* monoclinic Y2IrGe2 (C2/m): DFT (r2SCAN) elastic shear modulus 58 GPa, Young modulus 148 GPa
* orthorhombic La2Os (Pnma): revTPSS K0 64 GPa
* GeTe2 (I-42d): r²SCAN+rVV10 calculated Eg 0.40 eV; vs experiment: GeTe2 (amorphous): optical gap = 0.85 eV (film, as-deposited, 100 nm thick, Tauc plot)
* orthorhombic SrAg2SiS4 (I222): r²SCAN+rVV10 volumetric mass density 4.43 g/cm^3, E_compound − E_competing phases -14 meV atom⁻¹, atomisation energy per atom 4.20 eV/atom; vs experiment: SrAg2SiS4 (tetragonal, I-42m): density = 4.379 g/cm³ (X-ray density)
* LaPdAu (Cmcm), (101) surface: DFT (r2SCAN) work function Φ 3.18 eV
* monoclinic Ba8Sb4O17 (Cm), (0 1 0) face: DFT (r2SCAN) surface energy per unit area 0.68 J/m²
* rhombohedral UNbC2 (R-3m), compare: elements: DFT (LDA) LDA equilibrium volume 12.33 Å³/atom, LDA formation energy -0.442 eV/atom, maximum local magnetic moment (LDA) 0.00 Bohr magnetons
* orthorhombic Rb2Cu2Cl5 (Pnma): hybrid DFT (HSE06) (remark: the magnetic order is undecided) largest site-resolved magnetic moment 0.67 Bohr magnetons, saturation magnetisation μ_0M_s 0.04 T, energy gain of the FM state over the most stable alternative spin configuration 0.0 meV per magnetic atom
* monoclinic ordered ZnSnAs1.5P0.5 (C2), (2 0 -1) face: r²SCAN+rVV10 surface energy per unit area 0.84 J/m²
* cubic ZrNb3N4 (Pm-3m): DFT (r2SCAN) average volume per atom 11.1 Å³/atom
* FeTi2O5 (Cmcm): hybrid DFT (HSE06) calculated smallest direct gap 2.07 eV, volumetric mass density 4.19 g/cm^3, E_compound − E_competing phases -11 meV atom⁻¹
* Cr3AlB4 (Pmmm): r²SCAN+DMFT at 600 K with a fixed double counting, paramagnetic DMFT bandgap Eg in the PM phase 0.0 eV, DMFT mass renormalization 1.30, γ_DMFT per f.u. 12.0 mJ/(mol K²), maximum root-mean-square z component of the instantaneous local moment in DMFT 1.88 Bohr magnetons, largest long-lived local moment of the paramagnet along a single axis from dynamical mean-field theory 0.30 Bohr magnetons
* orthorhombic Na2PdS2 (Cmc21): HSE06+D3 calculated smallest direct gap 2.68 eV, volumetric mass density 3.87 g/cm^3, E_compound − E_competing phases -33 meV atom⁻¹
* rhombohedral Y2CuSe (R-3m): DFT (r2SCAN) K0 72 GPa
* monoclinic Sc2(SeO3)2(SeO4) (P21/c), (1 0 -1) face: r²SCAN+rVV10 surface energy per unit area 0.62 J/m²
* Sb2TeSe2 (C2/m), (100) surface: r²SCAN+rVV10 surface energy per unit area 0.21 J/m²
* trigonal PbSiTe3 (P-31m): r²SCAN+rVV10 formation energy from the elements -0.20 eV/atom
* B19 TiPd (Pmma): DFT (r2SCAN) volumetric mass density 8.25 g/cm^3, E_compound − E_competing phases 6 meV atom⁻¹, atomisation energy per atom 4.94 eV/atom, density of states at the Fermi level 0.91 per eV per atom
* tetragonal Ti2TcHg (P4/mmm): DFT (r2SCAN) average volume per atom 16.6 Å³/atom
* LaBi3Te6 (P21/m): r²SCAN+rVV10 K0 33 GPa
* Ba2NpMoO6 (C2/m): r²SCAN+U average volume per atom 15.3 Å³/atom
* TeO3 (R-3c), (11-26) surface: DFT (r2SCAN) surface energy per unit area 1.34 J/m²
* hexagonal Mg3BN3 (P63/mmc): r²SCAN+rVV10 K0 110 GPa
* tetragonal Ba2Ta5O9 (P4/mmm), (0 0 1) face: DFT (r2SCAN) surface energy per unit area 1.15 J/m²
* wolframite-type NiWO4: DFT (r2SCAN) elastic shear modulus 75 GPa, Young modulus 196 GPa
* cheremnykhite (Pb3Zn3V2TeO14): DFT (r2SCAN) average volume per atom 14.6 Å³/atom; vs experiment: volume = 14.47 Å³/atom (293 K, diffraction)
* tetragonal LaMn2Si2 (I4/mmm): DFT (r2SCAN) magnetization M 0.00 Bohr magnetons per atom; vs experiment: net moment = 0.688 μB/atom (give or take 0.08, the ferromagnetic component of a canted order, at 3 K, by neutron diffraction, on a powder)
* tetragonal Ba4Zr3O10 (I4/mmm): DFT (r2SCAN) average volume per atom 15.7 Å³/atom
* orthorhombic Mn2CoAl2B2 (Cmmm), (1 1 1) face: DFT (r2SCAN) work function Φ 4.78 eV
* Sr3P14 (P21/c): diffusion Monte Carlo on cohesion (with LDA's fixed nodes, against r²SCAN) change in cohesive energy on going from DFT to diffusion QMC -0.09 eV/atom
* trigonal Na3V3O8 (P-3m1): DFT (r2SCAN) (remark: the magnetic order is undecided) magnetization M 0.00 Bohr magnetons per atom
* CoTeO4 (P21/c): hybrid DFT (HSE06) calculated Eg 2.15 eV; vs experiment: band gap = 2.42 eV (dirutile-type monoclinic, optical absorption spectroscopy)